* CSiTaW [Pmm2, #25]: PET-OMat-S (machine-learned potential) VRH shear modulus G 95.06 GPa, Young's modulus E in the Hill approximation 249.9 GPa, Poisson's ratio (Hill) 0.314, vL (polycrystal) 5.359 km s⁻¹, S-wave velocity of the polycrystalline material 2.789 km s⁻¹, θD from the mean sound velocity 387.8 K
* BrO3Rb [R3m, #160]: PBEsol VRH shear modulus G 13.32 GPa, Young's modulus E in the Hill approximation 32.64 GPa, elastic modulus C11 44.20 GPa, elastic modulus C12 12.95 GPa, elastic modulus C13 11.83 GPa, elastic modulus C33 24.23 GPa
* rock-salt rubidium fluoride: PET-OMAD-S (machine-learned potential) VRH shear modulus G 14.91 GPa, Young's modulus E in the Hill approximation 38.10 GPa, elastic modulus C11 58.90 GPa, elastic modulus C12 13.37 GPa, elastic modulus C44 11.16 GPa, Poisson's ratio (Hill) 0.278 [measured: shear modulus = 13 GPa (rocksalt), Young's modulus = 33.35 GPa (NaCl structure, polycrystal, 298 K, Voigt-Reuss-Hill average of single-crystal constants, from single-crystal elastic constants), C11 = 55.2 GPa (NaCl type, single crystal, 298 K), C12 = 12.5 GPa (rock salt, single crystal), C44 = 9.3 GPa (NaCl type, single crystal, 298 K), Poisson's ratio = 0.276 (298.15 K)]
* AlB2-type titanium diboride [P6/mmm, #191]: PET-OMAD-S (machine-learned potential) VRH shear modulus G 248.4 GPa, Young's modulus E in the Hill approximation 555.1 GPa, elastic modulus C11 635.3 GPa, elastic modulus C12 61.72 GPa, elastic modulus C13 90.29 GPa, elastic modulus C33 443.8 GPa [measured: shear modulus = 241 GPa (ceramic, ultrasonic velocity), Young's modulus = 560 GPa (298 K), C11 = 690 GPa (single crystal), C12 = 56.5 GPa (single crystal, 300 K, rectangular parallelepiped resonance), C13 = 95.25 GPa (single crystal, 300 K), C33 = 432 GPa (single crystal, dynamic resonance)]
* CdO2Zn [P-4m2, #115]: PBEsol VRH shear modulus G 23.95 GPa, Young's modulus E in the Hill approximation 67.46 GPa, elastic modulus C11 169.9 GPa, elastic modulus C12 79.80 GPa, elastic modulus C13 116.1 GPa, elastic modulus C33 145.8 GPa
* GaN3ScY [P3m1, #156]: PET-OMat-S+D3(BJ) (machine-learned potential) VRH shear modulus G 75.28 GPa, Young's modulus E in the Hill approximation 198.7 GPa, elastic modulus C11 328.7 GPa, elastic modulus C12 133.5 GPa, elastic modulus C13 91.55 GPa, elastic modulus C33 359.2 GPa
* Hf3TiH8 [I4/mmm]: PET-OMAD-S (machine-learned potential) VRH shear modulus G 18.94 GPa, Young's modulus E in the Hill approximation 54.30 GPa, elastic modulus C11 160.8 GPa, elastic modulus C12 136.6 GPa, elastic modulus C13 128.2 GPa, elastic modulus C33 135.8 GPa
* antifluorite K2Se [Fm-3m]: PET-OMAD-S (machine-learned potential) VRH shear modulus G 7.73 GPa, Young's modulus E in the Hill approximation 19.98 GPa, elastic modulus C11 27.57 GPa, elastic modulus C12 10.27 GPa, elastic modulus C44 7.17 GPa, highest zone-center phonon frequency of the computed cell 143.1 1/cm
* 2H-AgGaO2 [P63/mmc]: PBEsol VRH shear modulus G 49.30 GPa, Young's modulus E in the Hill approximation 133.8 GPa, elastic modulus C11 243.8 GPa, elastic modulus C12 90.31 GPa, elastic modulus C13 84.02 GPa
* Sr [Fm-3m]: LDA VRH shear modulus G 6.89 GPa, Young's modulus E in the Hill approximation 17.83 GPa, elastic modulus C11 17.31 GPa, elastic modulus C12 13.00 GPa, elastic modulus C44 14.21 GPa, Poisson's ratio (Hill) 0.294 [measured: shear modulus = 6.03 GPa, Young's modulus = 15.7 GPa, C11 = 14.7 GPa (single crystal, 298 K), C12 = 12.04 GPa (from measured phonon spectra), C44 = 9.9 GPa (from measured phonon spectra), Poisson's ratio = 0.28 (fcc, polycrystal)]
* MgO2Zn [P4/mmm, #123]: PBEsol VRH shear modulus G 96.42 GPa, Young's modulus E in the Hill approximation 244.2 GPa, highest zone-center phonon frequency of the computed cell 498.6 1/cm, energy of mixing ΔE_mix (reference states: MgO and ZnO, both in space group Fm-3m) -8.211 meV atom⁻¹, Poisson's ratio (Hill) 0.267, vL (polycrystal) 7.572 km s⁻¹
* AlGaSb2 [P-4m2, #115]: PET-OMAD-S (machine-learned potential) VRH shear modulus G 27.83 GPa, Young's modulus E in the Hill approximation 69.99 GPa, elastic modulus C11 90.66 GPa, elastic modulus C12 17.58 GPa, elastic modulus C13 35.64 GPa, elastic modulus C33 73.46 GPa